Computed values

According to PBE+D3(BJ), a sheet of LaYTe6 in #38 (1 layer) has a work function φ of 4.8 eV.
According to GGA-PBE, a bromine-for-selenium substitution in a sheet of ordered AlSe0.5S0.5 (1 in 9) has a computed widest gap in the density of states around E_F of 1.853 eV and a computed E_gap (HOMO-LUMO) of 0.000 eV.
At the GGA-PBEsol level, ordered Cd0.5Zn0.5Te in #160 shows a heat of formation of -0.4 eV per atom.
According to PET-OMAD-S (machine-learned potential), GaAlPSb in P3m1 has a heat of formation of -0.2 eV per atom.
At the GGA-PBEsol level, a neutral gallium self-interstitial in Ga2AlP3 in #44 (30-atom cell) shows a largest host-atom relaxation distance of 0.244 Å.
According to AM05, a selenium-for-nitrogen substitution (next to 2 Nb and 4 Ti) in Ti5NbC3N3 in #8 (16.7% Se) has an electronic DOS in a window of about ±0.4 eV centered on the Fermi energy of 0.342 states/eV per atom.
At the r²SCAN level, the (001) surface of rutile SnO2 in P42/mnm (6.4 Å film) shows a computed bandgap of 1.3 eV. In the lab, bulk SnO2 (P42/mnm) shows a band gap of 3.5 eV (approximate).
According to WC, LiPdGa2 in #225 has an electronic DOS in a window of about ±0.4 eV centered on the Fermi energy of 0.240 states/eV per atom.
At the GGA-PBEsol level, YAl5N6 in #12 shows a direction-averaged hole mass m_h (harmonic mean) of 0.484 m0.
At the GGA-PBEsol level, the (10-10) surface plane of CoAg in #166 (3.9 Å film) shows an electronic DOS in a window of about ±0.2 eV centered on the Fermi energy of 1.655 states/eV per atom, a spin polarization ratio near the Fermi energy of -81.36 % and a highest spin moment of any atom of 1.909 μ_B.
According to r²SCAN, AgInW2O8 (silver indium tungstate) in #13 has an atomic volume of 13 A^3/atom. In the lab, AgInW2O8 (P2/c) shows a volume of 12.95 Å³/atom (diffraction).
At the GGA-PBE level, a nickel-for-aluminum substitution (next to 1 As and 3 Sb) in ordered AlAs0.5Sb0.5 in #160 (1 in 14) (remark: doubtful) shows a M_tot per cell of 0.999 μ_B and a highest spin moment of any atom of 0.443 μ_B.
According to PET-OMat-S (machine-learned potential), SnGeSTe in Cm has an atomic volume of 27 A^3/atom.
According to GGA-PBE, a neutral silicon-on-iron antisite defect in Co2FeSi in #225 (32-atom cell) has an average outward breathing displacement of the defect's nearest neighbours of -0.048 Å and a largest host-atom relaxation distance of 0.048 Å.
According to LAK, W substituting for Zr in ZrTi3Si4 in Pm (1 in 4) has an electronic DOS in a window of about ±0.4 eV centered on the Fermi energy of 0.351 states/eV per atom.
At the SevenNet-l3i5+D3(BJ) (machine-learned potential) level, KAuO2 (potassium aurate) in #14 shows a bulk modulus K of 58 GPa.
According to GGA-PBE, MgCd2ZnO4 in #156 has a unit cell dimension a of 3.440 Å and a unit cell dimension c of 11.38 Å.
According to PBE+D3(BJ), the (110) surface plane of zinc-blende cadmium telluride (7.0 Å film) has a computed bandgap of 1.5 eV. In experiments on bulk CdTe (cubic, F-43m), the band gap is 1.45 eV.
According to HSE06@PBE, the (100) surface plane of SnSi5 in #119 (5.9 Å film, hydrogen-capped) has a conduction band minimum below the vacuum level of 3.2 eV.
According to GGA-PBEsol, the (11-20) surface plane of Al2NP in #160 (6.9 Å film) has a surface energy γ of 0.6 J/m2.
According to GGA-PBE, a niobium-for-titanium substitution in TiSi (titanium monosilicide) in #65 (1 in 16) has a unit cell dimension a of 3.629 Å, a cell length b of 4.253 Å, a unit cell dimension c of 3.809 Å, an average bond length at the dopant site (12 nearest neighbors) of 2.786 Å and a ΔV/V (per-atom volumes) of 0.556 %.
At the WC level, a neutral tellurium-site vacancy in Mg3SSeTe in #156 (54-atom cell, from the pure elements) (remark: doubtful: it includes the strain energy of another functional's geometry) shows a formation energy E_f of 2.6 eV.
At the GGA-PBE level, a sheet of PtSSe in #164 (4 layers) shows a conduction band minimum below the vacuum level of 4.5 eV.
According to SevenNet-0 (machine-learned potential), the (11-20) surface of In3PAsSb in P3m1 (4.4 Å film) has a surface energy γ of 0.3 J/m2.
At the PBE+D3(BJ) level, a sheet of HfSnSe2Te2 in #6 (2 layers) (remark: doubtful) shows a work function φ of 5.1 eV.
According to DFT-LDA, ordered Mg0.5Zn0.5Cl2 in #2 has an atomic volume of 20 A^3/atom.
At the GGA-PBE level, Cs2Au2I3Cl3 in Fmm2 (remark: doubtful) shows a computed bandgap of 1.1 eV.
According to SCAN, Fe2TaVO8 in #38 has a highest spin moment of any atom of 4.148 μ_B.
According to HSE06@PBE, the (001) surface plane of chlorargyrite (silver chloride) (13.6 Å film) has a computed minimum direct band gap of 3.863 eV. Measurements on bulk AgCl (Fm-3m) find a smallest direct gap of 5.15 eV (single crystal, direct transition at zone centre).
According to WC, a vanadium-for-hafnium substitution in ordered Hf0.5Ti0.5S2 in #65 (1 in 4) (remark: doubtful: it includes the strain energy of another functional's geometry) has a substitutional energy of 2.3 eV.
At the GGA-PBEsol level, HfZr2Si3N8 in #6 shows a bulk modulus K of 115 GPa.
At the GGA-PBE level, VRuCoNiSi8 in Cm shows an electronic DOS in a window of about ±0.4 eV centered on the Fermi energy of 0.370 states/eV per atom and an energy of mixing ΔE_mix (reference states: Ru2CoNiSi8 and V2CoNiSi8, both in space group C2/m) of 16.19 meV atom⁻¹.